Simulation summary

compound; space group; system; functional; remark; result; expt.
ScCdGa; P-6m2; in the unit cell of ScAgGa; DFT (PBEsol); -; "reflectance (589 nm) 47.70 %; refractive index at 589 nm 3.034; optical constant k at λ = 589 nm 2.633; refractive index at 193 nm 0.768; optical constant k at λ = 193 nm 2.269"; -
InBN2; R3m; -; hybrid DFT (HSE06); -; "ρ 6.112 g/cc; nearest-neighbor distance averaged over all atoms 1.699 Å; lattice parameter a 3.062 Å; length of lattice vector c 15.42 Å; ⟨d⟩ from the In site to its 4 NNs 2.069 Å"; -
triclinic tetrathiafulvalene (C6H4S4); -; at p = 4 GPa; r²SCAN+D3(BJ); -; "maximum first-shell bond length around carbon 1.349 Å; (V − V0)/V0 -16.55 %"; -
LaIrSbO6; P312; (0001) biaxial strain, ε = -4.5%; DFT (PBEsol); -; "density of electronic states g(E) within roughly 0.2 eV on either side of the Fermi level 0.582 states/eV per atom; spin polarisation in the vicinity of the Fermi level -80.39 %; largest single-site spin moment (m_max) 0.612 μB; strain energy 44.30 meV per atom; ⟨σ∥⟩ (tension positive) -11.19 GPa"; -
WC; P63/mmc; -; MS2; -; density of electronic states g(E) within roughly 0.2 eV on either side of the Fermi level 0.565 states/eV per atom; -
Sc3CoAl; P63/mmc; -; DFT (PBEsol); -; density of electronic states g(E) within roughly 0.2 eV on either side of the Fermi level 0.904 states/eV per atom; -
Sr4IrAg3; R-3m; -; PET-OMat-S (machine-learned potential); -; E_f -0.2 eV atom⁻¹; -
PtSn4; Ccce; shear strain of +0.75% between the [010] and [001] directions; hybrid DFT (HSE06); -; calculated VBM–CBM gap 0.0 eV; unstrained PtSn4 (orthorhombic PtSn4 type, Ccce): band gap = 0 eV (metallic, no gap)
Fe7Ga; I4/mmm; -; PET-OMat-S (machine-learned potential); without LO-TO splitting; highest phonon wavenumber at q = 0 (without LO–TO splitting) 286 cm-1; -
Ti4C3Bi; R-3m; -; DFT (PBEsol); -; density of electronic states g(E) within roughly 0.2 eV on either side of the Fermi level 0.699 states/eV per atom; -
Pb2Hg3Se2Te3; C2/m; -; DFT (r2SCAN); -; E_f -0.2 eV atom⁻¹; -
CoAu6; R-3m; -; DFT (PBEsol); -; "ρ 18.17 g/cc; nearest-neighbor distance averaged over all atoms 2.756 Å; lattice parameter a 2.848 Å; length of lattice vector c 48.42 Å; ⟨d⟩ from the Au site to its 12 NNs 2.857 Å"; -
KBi2NbO6; C2/m; -; hybrid DFT (HSE06); -; calculated lowest direct band-gap energy E_dir 4.359 eV; -
Sc4Au4Te7Se; R3m; -; DFT (r2SCAN); doubtful: it includes the strain energy of another functional's geometry; E_f -0.7 eV atom⁻¹; -
Hf3Nb3Ge2Si; P-62m; -; SevenNet-0 (machine-learned potential); -; "stiffness matrix element C44 39.07 GPa; Voigt-Reuss-Hill Poisson ratio ν_VRH 0.381; aggregate compressional wave velocity VP 4.590 km/s; transverse sound velocity vt of the polycrystalline aggregate 2.013 km/s; Debye temperature (elastic) 257.6 K"; -
Fe2PtPd3Ir2; Pmmm; -; DFT (r2SCAN); -; calculated VBM–CBM gap 0.0 eV; -
Ag2ZnSi2; C2/m; -; DFT-LDA; without LO-TO splitting; highest phonon wavenumber at q = 0 (without LO–TO splitting) 468 cm-1; -
C10H8Br2F2N2Pd; P-1; -; r²SCAN+rVV10; -; calculated lowest direct band-gap energy E_dir 2.625 eV; -
FrK2AgAu2Sb2; C2/m; -; DFT (r2SCAN); -; calculated lowest direct band-gap energy E_dir 1.111 eV; -
Cu6TaVTe8; P-4m2; (110) biaxial strain, ε = +2%; hybrid DFT (HSE06); -; "calculated lowest direct band-gap energy E_dir 1.649 eV; hole effective mass (harmonic mean over directions) 0.436 m_0; strain energy 3.096 meV per atom; ⟨σ∥⟩ (tension positive) 1.105 GPa"; -
Hf6NO; P-3; -; DFT (r2SCAN); -; density of electronic states g(E) within roughly 0.4 eV on either side of the Fermi level 0.479 states/eV per atom; -
Ca2BiSbO6; R-3; -; DFT-LDA; -; electron effective mass m* 0.64 m_0; -
D03 Ni3Sn; -; at p = 16 GPa; optB88-vdW; -; "density of electronic states g(E) within roughly 0.2 eV on either side of the Fermi level 0.631 states/eV per atom; mean Fermi velocity ⟨vF⟩ 5.115 10⁵ m/s"; -
Cr2Fe3Co2; Cm; -; MACE-MPA-0 (machine-learned potential); doubtful: it relaxed to a cell whose proportions differ from the given one's by over 8%; incompressibility 178 GPa; -